Computed values

Q: What does PBEsol give for an Ir-for-Ni substitution in wolframite-type nickel molybdate (P2/c) (on 1 of 4 sublattice sites) (remark: not the ground state)?
A: The computed gap between filled and empty levels is 0.000 eV.

Q: What does r2SCAN+rVV10 give for an As-for-Bi substitution (next to 1 Sb and 5 Se) in Bi3SbSe3 (P2_1/m) (on 1 of 12 sublattice sites)?
A: The substitution energy is 0.81 eV.

Q: What does HSE06 give for Ti6CN2(001) (P4_2/mnm) (9.1-Å-thick slab)?
A: The computed band gap is 0.00 eV.

Q: What does PBEsol+DMFT give for Hf2MoO6 (C2/m)?
A: The largest lasting moment of a d shell in the paramagnet is 1.769 μB and the largest instantaneous moment of a d shell is 2.175 μB.

Task: estimate the mBEEF result for a neutral Ag-on-Pt antisite defect (4-fold site) in Sr2Pt3AgSn4 (P-4m2) (30-atom host supercell).
Answer: density of states within about 0.4 eV of the Fermi level 0.417 states/eV per atom

Q: What does LDA give for Ba3Pd2Zn4 (C2/m)?
A: The lowest optical phonon at the zone centre (negative if imaginary) is 49.92 cm⁻¹.

Task: estimate the MACE-MPA-0 (machine-learned potential) result for a Ru-for-Cd substitution in NaCl-type cadmium sulfide (on 1 of 27 sublattice sites).
Answer: substitution energy 1.47 eV

Q: What does r2SCAN give for Ta10IrPd (P-1)?
A: The volume is 17.3 Å³ per atom.

Task: estimate the HSE06 result for HfTaC2(100) (P4/nmm) (6.4-Å-thick slab).
Answer: density of states within about 0.2 eV of the Fermi level 0.338 states/eV per atom

Q: What does PET-OMat-S (machine-learned potential) give for KAuCl2(010) (C2/m) (14.8-Å-thick slab)?
A: The surface energy is 0.09 J/m².

Q: What does HSE06 give for SrCuBiSe3 (P21/m)?
A: The volume is 26.6 Å³ per atom.

Q: What does r2SCAN give for a slab cut parallel to the (001) plane of CeTeCl (thickness ≈ 8 Å, Se substituted for the outermost Te)?
A: The work function is 5.26 eV.

Q: What does r2SCAN give for Zr2TiVN4(11-20) (R3m) (7.7-Å-thick slab)?
A: The surface energy is 2.51 J/m².

Task: estimate the r2SCAN-L result for a Bi-for-Te substitution (site 2 of 3) in a sheet of Hf2TaS3Te3 (on 1 of 9 sublattice sites) (remark: doubtful).
Answer: work function 4.52 eV

Q: What does HSE06 give for Cd substituting for In in Pd4In3Al (R3) (1 in 12)?
A: The density of states within about 0.4 eV of the Fermi level is 0.289 states/eV per atom.

Q: What does r2SCAN give for a Ba-for-Sr substitution in SrCuZn3 (C2/c) (on 1 of 6 sublattice sites)?
A: The substitution energy is 0.31 eV.

Task: estimate the PBEsol result for Hf4SeSTe6 (P3m1) (remark: doubtful: it includes the strain energy of another functional's geometry).
Answer: energy of mixing from Hf2SeTe3 and Hf2STe3 in the P-3m1 structure -0.707 meV/atom

Task: estimate the PBEsol result for a neutral Fe-on-Hf antisite (site 1 of 2) in Hf3FePt12 (P4/mmm) (32-atom cell).
Answer: density of states within about 0.4 eV of the Fermi level 0.671 states/eV per atom, spin polarisation near the Fermi level -33.26 %, net spin moment of the cell 14.24 μB and largest spin moment on one atom 3.471 μB

Task: estimate the HSE06 result for the (110) surface of Ru4RhAl5 (P4/m) (9.4 Å film) (remark: doubtful: it includes the strain energy of another functional's geometry).
Answer: surface energy 2.85 J/m²

Q: What does WC give for Y8SiBi3Te4 (R-3m)?
A: The density of states within about 0.4 eV of the Fermi level is 0.370 states/eV per atom.

Task: estimate the PBEsol result for Co2Sn3 (P6_3/mmc).
Answer: formation energy -0.08 eV per atom

Q: What does r2SCAN+rVV10 give for HfCoSi3(100) (Cmmm) (3.8-Å-thick slab)?
A: The computed band gap is 0.00 eV.

Task: estimate the r2SCAN result for a neutral vacancy on the Sb sublattice in InAu2Sb (Pm) (32-atom host supercell).
Answer: density of states within about 0.4 eV of the Fermi level 0.388 states/eV per atom

Q: What does vdW-DF-C09 give for Sc4Zn6SiGe (Fmm2)?
A: The density of states within about 0.4 eV of the Fermi level is 0.542 states/eV per atom.

Q: What does r2SCAN+SOC give for a neutral vacancy on the Cu sublattice (5-fold site) in Sr2MgCu3As4 (P-4m2) (40-atom host supercell)?
A: The density of states within about 0.4 eV of the Fermi level is 0.209 states/eV per atom.

Task: estimate the PBEsol result for Y3IrCu2Al3 (P-62m).
Answer: density of states within about 0.4 eV of the Fermi level 0.834 states/eV per atom

Task: estimate the HSE06 result for an As-for-S substitution in corundum-type indium sulfide (on 1 of 18 sublattice sites).
Answer: computed widest gap near the Fermi level 0.600 eV, computed gap between filled and empty levels 0.600 eV, net spin moment of the cell 1 μB and largest spin moment on one atom 0.330 μB
In experiments on undoped In2S3 (I41/amd), the band gap is 2.12 eV (powder, optical characterisation).

Q: What does PBEsol give for a Se-for-N substitution (6-fold site) in CaTiN2 (Pmmn) (on 1 of 16 sublattice sites)?
A: The substitution energy is 0.49 eV.

Q: What does PBEsol give for a slab cut parallel to the (110) plane of ruthenium diboride (thickness ≈ 7 Å, C substituted for the outermost B)?
A: The density of states within about 0.2 eV of the Fermi level is 0.359 states/eV per atom.

Q: What does PET-OMAD-S (machine-learned potential) give for CuAu-ordered CuInS2 (P-4m2)?
A: The bulk modulus is 73 GPa.
Experiment gives CuInS2 (chalcopyrite, I-42d) a bulk modulus of 71.1 GPa.

Q: What does r2SCAN+SOC give for CaPtGe(001) (P2_1/c) (7.0-Å-thick slab)?
A: The density of states within about 0.2 eV of the Fermi level is 0.596 states/eV per atom.

Q: What does PBEsol+DMFT give for MnCo3Ni4Al8 (I4/mmm)?
A: The largest lasting moment of a d shell in the paramagnet is 0.373 μB, the largest instantaneous moment of a d shell is 1.828 μB and the mass enhancement of the quasiparticles is 1.387.